WC gives a neutral Hf vacancy defect (13-fold site) in Hf2V2GeSi (P4mm, no. 99) (24-atom host supercell) an average DOS within approximately ±0.4 eV of the Fermi level of 0.637 states/eV per atom. HSE predicts that the (11-20) layered hexagonal AlN surface (t_film = 9.9 Å) has a calculated minimum direct band gap of 3.084 eV. Measurements on AlN (F-43m) find a smallest direct gap of 5.93 eV (film, spectroscopic ellipsometry). GGA-PBE gives the (010) TiW5 surface (Cmmm, no. 65) (t_film = 6.7 Å) an average nearest-neighbor distance ⟨dNN⟩ of 2.717 Å, a slab thickness between the outermost nuclei of 4.472 Å and a closest atom–atom distance of 2.692 Å. GGA-PBE gives GeSi2N4 (Pm) a calculated maximum gap around the Fermi energy of 3.750 eV and a calculated energy gap between occupied and unoccupied states of 3.750 eV. HSE06@PBE predicts that the (0001) surface of alpha-Ga2O3 (R-3c) (9.0 Å film) has a calculated bandgap energy of 4.6 eV. Measurements on bulk Ga2O3 (α, corundum, R-3c) find a band gap of 5.1 eV. PBE+D3(BJ) gives In2Ga2SSe3 (Cm, no. 8) a mean interlayer d-spacing of 8.086 Å. r²SCAN+D4 predicts that In4Ga12Te4SbSe11 (P3m1, no. 156) (remark: doubtful: the moment doesn't fit the electron count, so bands are partly filled on this k-mesh) has a highest spin moment of any atom of 0.048 μ_B. r²SCAN gives a (110) thin film of IrCoAl2 (thickness t ≈ 8 Å) a calculated bandgap energy of 0.0 eV. GGA-PBEsol predicts that the neutral O self-interstitial in C-type La2O3 (40-atom simulation cell, La-rich chemical potentials) has an energy of formation of 6.0 eV. r²SCAN predicts that the (010) Hf2NbTi2C5 surface (Imm2, no. 44) (t_film = 8.9 Å) (remark: doubtful) has an average DOS within approximately ±0.2 eV of the Fermi level of 0.264 states/eV per atom. r²SCAN gives the (10-10) W2MoN3 surface (P-62m, no. 189) (t_film = 17.2 Å) (remark: doubtful: it includes the strain energy of another functional's geometry) a surface energy per unit area of 2.2 J/m2. r²SCAN+rVV10 gives CdI2 (R3m, no. 160) (remark: doubtful: it includes the strain energy of another functional's geometry) a ΔHf of -1.0 eV per atom. As measured, CdI2 (phase not stated) has a formation enthalpy of -48.6 kcal/mol (298 K). GGA-PBE gives the (001) monoclinic ZnWO4 surface (t_film = 7.5 Å) a valence band maximum below the vacuum level of 7.6 eV. GGA-PBEsol predicts that Ba incorporated on the La sublattice in NaLaScNbO6 (C2/m, no. 12) (1 out of 4) has a calculated maximum gap around the Fermi energy of 3.067 eV and a calculated energy gap between occupied and unoccupied states of 0.000 eV. GGA-PBE predicts that HfTi2Nb3N6 (Pmm2, no. 25) has a ΔHf of -1.3 eV per atom. HSE06@PBE gives a 2D form of As4P3I3 (remark: doubtful) a CBM depth below vacuum of 5.0 eV. PBE+D3(BJ) gives the (100) AgLiS surface (Cmcm, no. 63) (t_film = 9.0 Å) a valence band maximum below the vacuum level of 5.1 eV. PET-OMAD-S (machine-learned potential) predicts that the (100) MnP-type PtSi surface (t_film = 14.0 Å) has a surface energy per unit area of 1.6 J/m2. GGA-PBE predicts that the (010) In2GaAsSb2 surface (Imm2, no. 44) (t_film = 13.5 Å) has a surface energy per unit area of 0.4 J/m2. GGA-PBEsol gives Zn substituting for Ga in luzonite-type Ga3InP4 (P-43m) (1 in 12) (remark: doubtful) a substitutional energy of 0.8 eV. PBE+D3(BJ) predicts that a sheet of MnSnH3 (Cmcm) (2 layers) (remark: doubtful) has an average DOS within approximately ±0.2 eV of the Fermi level of 0.265 states/eV per atom. HSE06@PBE gives Zn2SeTe (P3m1) a calculated minimum direct band gap of 1.213 eV. As measured, ZnSe0.5Te0.5 (alloy, F-43m) has a band gap of 2.12 eV. r²SCAN+D3(BJ)-ATM+SOC gives a neutral Ti vacancy defect in TiNb2TaC4 (P2/m, no. 10) (32-atom simulation cell, with respect to the elemental phases) (remark: doubtful: it includes the strain energy of another functional's geometry) an energy of formation of 5.9 eV. SevenNet-l3i5 (machine-learned potential) gives a neutral O vacancy (site 2 of 2) in Li2TaNbO6 (R3) (40-atom cell, from the pure elements) an energy of formation of 5.3 eV.